Computed values

* WVS₂Te₂, 2D form: DFT-PBE avg. NN distance r_NN 2.489 angstrom, z_max − z_min of the atomic positions 3.291 angstrom, lattice constant a 3.390 angstrom, lattice parameter b 5.904 angstrom, ⟨d_NN⟩ (V site, 6-fold coordination) 2.543 angstrom
* SiGeO4 (P21/c): LAK directionally averaged hole effective mass (harmonic mean) 1.349 m_0
* MoSe₂, 2D form: PBE0@PBE electron affinity (EA) 3.0 eV
* cuprite-type Ag₂O, at 2 GPa: DFT (LDA) volume 16 Å3/atom; vs measured: Ag2O (Pn-3m) at ambient pressure: volume 17.50 Å³/atom (diffraction)
* θ-Ga₂Cu (No. 123), on the lattice of Al2Cu: PET-OMat-S (machine-learned potential) G_H 24.85 GPa, Hill Young's modulus E_H 67.88 GPa, elastic stiffness coefficient c11 134.5 GPa, elastic stiffness coefficient c12 39.23 GPa, elastic stiffness coefficient c13 75.77 GPa, elastic stiffness coefficient c33 110.8 GPa
* Bi₂Te₂Se, 2D form: DFT-PBE electron affinity (EA) 3.9 eV
* LiCaAlF6 (P-31c): SevenNet-0 (machine-learned potential) volume 12 Å3/atom; vs measured: volume 11.63 Å³/atom (diffraction)
* SnWO₅ (No. 107): DFT (r2SCAN) calculated bandgap energy 2.7 eV
* Au4AgPdSn6 (P3m1): DFT-PBEsol calculated bandgap energy 0.0 eV
* CoZrO₃ (No. 161): DFT-PBE electron effective mass 4.97 m_0
* Hg2SSe (P3m1), +1% uniaxial strain along [0001]: r²SCAN+rVV10 calculated bandgap energy 0.0 eV
* Ta2Nb3P5 (P-6m2): PET-MAD-S 1.6 (machine-learned potential) G_H 112.7 GPa, Hill Young's modulus E_H 276.6 GPa, elastic stiffness coefficient c11 259.8 GPa, elastic stiffness coefficient c12 93.39 GPa, elastic stiffness coefficient c13 120.3 GPa, elastic stiffness coefficient c33 359.8 GPa